Simulation summary

Q: What does r²SCAN+D3(BJ)-ATM give for ordered Mg0.5Zn0.5O [P-3m1, no. 164] (-1.2% [11-20] uniaxial strain)?
A: The atomic volume is 9.4 Å³ per atom.

Task: estimate the r²SCAN+rVV10 result for antiperovskite Ca3SnO [Pm-3m, no. 221].
Answer: atomic volume 22.1 Å³ per atom
When it is measured, the volume is 22.59 Å³/atom (diffraction).

Task: estimate the DFT (PBE) result for LiFePO4 [I-4, no. 82] (AFM stacking of FM (001) layers).
Answer: atomic volume 12.4 Å³ per atom
When LiFePO4 (Pnma) is measured, the volume is 10.41 Å³/atom (diffraction).

Task: estimate the DFT (PBEsol) result for ordered Sn0.125Si0.875 [Cm, no. 8] (+4.5% [100] uniaxial strain).
Answer: atomic volume 22.1 Å³ per atom

Task: estimate the MACE-MPA-0 (machine-learned potential) result for CoNiGeSi [P21] (+3% biaxial strain in the (010) plane).
Answer: atomic volume 12.1 Å³ per atom

Task: estimate the PET-MAD-S 1.6 (machine-learned potential) result for cubic perovskite CaTiO3 (at a pressure of 1.5 GPa).
Answer: atomic volume 11.3 Å³ per atom
Measurements on CaTiO3 (Pnma) at ambient pressure find a volume of 11.18 Å³/atom (diffraction).

Task: estimate the DFT (PBE) result for ordered Ga0.25Al0.75N [P-43m, no. 215].
Answer: atomic volume 11.0 Å³ per atom

Task: estimate the vdW-DF2 result for cubic CsPbBr3.
Answer: atomic volume 45.2 Å³ per atom
In experiments on it, the volume is 40.45 Å³/atom (diffraction).